1. KTl2Bi (Fm-3m): PW91 (remark: without LO-TO splitting) top zone-centre optical mode 113 cm^-1
2. wurtzite GaN (P63mc), +2.4% biaxial strain in the (11-20) plane: DFT-PBE (remark: without LO-TO splitting) top zone-centre optical mode 617 cm^-1 [expt.: unstrained GaN (P63mc): highest zone-centre phonon = 692 cm⁻¹ (300 K, inelastic x-ray scattering)]
3. Ti2CuAl (Pmmm): MACE-MPA-0 (machine-learned potential) (remark: without LO-TO splitting) top zone-centre optical mode 314 cm^-1
4. Zr3Hf2O10 (C2/m): MACE-MPA-0 (machine-learned potential) (remark: without LO-TO splitting) top zone-centre optical mode 647 cm^-1
5. wurtzite magnesium telluride, biaxial ε∥ = -3%, (10-10) plane: DFT-PBE (remark: without LO-TO splitting) top zone-centre optical mode 262 cm^-1
6. bismuth thiobromide, 2D sheet: PET-OMat-S (machine-learned potential) (remark: without LO-TO splitting) top zone-centre optical mode 239 cm^-1
7. BaSr2Zr3O9 (P-3m1): MACE-MPA-0+D3(BJ) (machine-learned potential) (remark: without LO-TO splitting) top zone-centre optical mode 800 cm^-1
8. NaCl-type zirconium monoarsenide: DFT-PBEsol (remark: without LO-TO splitting) top zone-centre optical mode 241 cm^-1
9. AlInGa4As6 (Cm), +3.6% biaxial strain in the (001) plane, other dimensions held: MACE-MPA-0 (machine-learned potential) (remark: without LO-TO splitting) top zone-centre optical mode 303 cm^-1
10. Li2PdGa (F-43m): vdW-DF2 (remark: without LO-TO splitting) top zone-centre optical mode 366 cm^-1
11. BaSrZr2O6 (Amm2): rigid-ion Morse (force field) (remark: doubtful; without LO-TO splitting) top zone-centre optical mode 871 cm^-1
12. dipotassium disulfide (P63/mmc): DFT-PBEsol (remark: without LO-TO splitting) top zone-centre optical mode 455 cm^-1